Crystal  Symmetry  System  Method  Remark  Result  observed
TaTiRu2  P4/mmm  -  DFT-PBE  -  formation energy -0.5 eV/atom  -
La2WO6  I-42m  -1% biaxial strain in the (001) plane  DFT-PBEsol  -  volume 16 Å³/atom  unstrained La2WO6 (Pmn21): volume 15.04 Å³/atom (298 K, diffraction)
ordered Si2.5Ge0.5N4  Pm  +1.2% uniaxial strain along [010]  DFT-PBEsol  -  electron effective mass 0.49 m_e  -
β-pyrochlore CsW2O6  -  +3% biaxial strain in the (001) plane, other dimensions held  MACE-MPA-0 (machine-learned potential)  -  energy relative to the unstrained cell 20.84 meV/atom; mean in-plane stress, positive in tension 6.596 GPa  -
ordered W0.25Mo0.75S2  Pmm2  +2% biaxial strain in the (010) plane  r2SCAN+rVV10  -  volume 19 Å³/atom  -
Cu2FeMo2O8  P-1  -  PBE+U  -  formation energy -1.6 eV/atom  -
In3GaSe2S2  P3m1  at 3 GPa  PBE+D3(BJ)  -  change in volume -7.668 %  -
ZrO2  P42/nmc  at 2.5 GPa  PBE+SOC  -  calculated band gap 4.1 eV  ZrO2 (tetragonal, P42/nmc) at ambient pressure: band gap 5.8 eV
SnSi4C5  P3m1  +1.5% biaxial strain in the (0001) plane, other dimensions held  DFT-PBEsol  -  calculated smallest direct gap 2.365 eV  -
ordered Sn0.25Ge0.125Si0.625  R3m  -  GFN1-xTB (tight binding)  without LO-TO splitting  highest zone-center phonon 496 cm-1  -
GeSiN2  Ima2  at 2.5 GPa  DFT-PBE  -  density 4.652 g/cm³; mean distance to the nearest neighbour 1.824 Å; mean distance from the Ge site to its 4 nearest neighbours 2.250 Å  -
Cd2AsCl  P3m1  -2% uniaxial strain along [0001]  DFT-PBEsol  without LO-TO splitting  highest zone-center phonon 211 cm-1  -
CdZnTe2  R3m  -4.5% biaxial strain in the (0001) plane  DFT-PBEsol  -  lattice constant a 4.222 Å; lattice constant c 22.53 Å; density 6.202 g/cm³; mean distance to the nearest neighbour 2.635 Å; shortest distance from Zn to its first shell of neighbours 2.602 Å; longest distance from Zn to its first shell of neighbours 2.603 Å  -
K5LiS6  Amm2  -  DFT-PBE  -  electron effective mass 0.56 m_e  -
orthorhombic La2Ti2O7  Cmc21  +4.5% shear strain between [001] and [100]  DFT-PBE  -  energy relative to the unstrained cell 8.379 meV/atom; shear stress 4.572 GPa  -
Sn2NBr  -  sheet, +1.6% uniaxial strain in its plane, at right angles to a shortest lattice vector, other dimensions held  DFT-PBE  doubtful  hole mass (harmonic mean over directions) 0.311 m_e  -
TaMoN2  P63/mmc  -  DFT-PBE  -  density of states within about 0.2 eV of the Fermi level 0.278 states/eV per atom  -
CsLaS2  R-3m  +1% biaxial strain in the (0001) plane  HSE06@PBE  -  calculated band gap 3.4 eV  -
In2Ga3AlSb6  P3m1  -  DFT-PBEsol  -  elastic constant C44 20.46 GPa; Poisson's ratio (Hill average) 0.275; Vickers hardness (empirical estimate) 3.753 GPa; longitudinal speed of sound in a polycrystal 3.854 km/s; transverse speed of sound in a polycrystal 2.146 km/s; elastic Debye temperature 227.3 K  -
Sn2HfGeSi2N8  Pm  +1.6% biaxial strain in the (001) plane  PET-OMAD-S (machine-learned potential)  -  volume 14 Å³/atom  -
CaCd2P2  P-3m1  at 3 GPa  DFT-PBEsol  -  change in volume -4.243 %  -
Ge3N4  P31c  -  DFT-r2SCAN  -  calculated band gap 2.8 eV  -
Mg2ZnO3  P-3m1  +1% biaxial strain in the (0001) plane  DFT-PBEsol  -  lattice constant a 3.027 Å; lattice constant c 7.269 Å; density 4.665 g/cm³; mean distance to the nearest neighbour 2.117 Å; shortest distance from Mg to its first shell of neighbours 2.108 Å; longest distance from Mg to its first shell of neighbours 2.125 Å  -
cubic GeSe  -  -  DFT-PBEsol  -  lattice constant a 5.561 Å; density 5.855 g/cm³; mean distance to the nearest neighbour 2.781 Å  a = 5.73 Å (high-temperature cubic B1); GeSe (orthorhombic, Pnma): density 5.56 g/cm³
14H-SiC  -  +3% biaxial strain in the (10-10) plane  Vashishta (force field)  -  volume 11 Å³/atom  unstrained SiC (P3m1): volume 10.35 Å³/atom (diffraction)
ordered Sn0.1Si0.9  I-4m2  +0.5% uniaxial strain along [001]  GFN1-xTB (tight binding)  -  volume 23 Å³/atom  -
ordered Ta0.75Nb0.25C  Pmmm  -  DFT-PBE  doubtful: the k-mesh, or the interpolation on it, may be too coarse  density of states within about 0.2 eV of the Fermi level 0.317 states/eV per atom  -
NbWO5  I4mm  at 3 GPa  DFT-PBE  -  density of states within about 0.2 eV of the Fermi level 0.270 states/eV per atom  -
InGaSeTe  Fmmm  +1.2% uniaxial strain along [100]  SevenNet-0 (machine-learned potential)  -  energy relative to the unstrained cell 0.623 meV/atom; uniaxial stress, positive in tension 0.566 GPa  -
Pt2Re2SeTe7  P3m1  -  r2SCAN+rVV10  -  formation energy 0.0 eV/atom  -
W3Nb3Al2C4  P3m1  -  SevenNet-l3i5 (machine-learned potential)  -  lowest optical phonon at the zone centre (negative if imaginary) -81.21 cm⁻¹  -
AgAsNF  R3m  -  PBE+D3(BJ)  -  lowest optical phonon at the zone centre (negative if imaginary) 12.43 cm⁻¹; mean electronic relative permittivity 9.785; long-wavelength refractive index (mean over directions) 3.128  -